| crystal | symmetry | system | functional | result | experiment |
|---|---|---|---|---|---|
| Cs2Sr2TiNb2O10 | Fmm2 | - | r²SCAN | magnetic moment per atom 0.00 μB/atom | - |
| MgSe | I4/m | - | r²SCAN+rVV10 | K0 59 GPa | MgSe (Fm-3m): bulk modulus = 62.8 GPa (powder, energy-dispersive X-ray diffraction under pressure) |
| trigonal AuBCaF10 | P3 | - | r²SCAN+rVV10 | volume per atom 15.1 Å^3/atom | - |
| rhombohedral N7Sc7Ta2 | R3m | O in dilute solid solution | r²SCAN | enthalpy of solution of O substituting for N -7.22 eV; ΔH_sol(O on N site) at saturation -0.21 eV; ΔV per O-for-N substitution -1.3 Å3 | - |
| monoclinic PdRuSbTe3 | P2_1 | - | r²SCAN+rVV10 | K0 101 GPa | - |
| orthorhombic K3S4V | Pnma | - | r²SCAN+rVV10 | volume per atom 26.9 Å^3/atom | volume = 27.56 Å³/atom (diffraction) |
| Nb3Pd2Se2S4 | R3m | - | r²SCAN | magnetic moment per atom 0.02 μB/atom | - |
| CsLa8Au2Sn2As5Te2 | R-3m | - | r²SCAN+rVV10 | surface energy of the most stable facet and termination 0.46 J m⁻²; work function of the most stable termination of the lowest-energy surface 0.99 eV | - |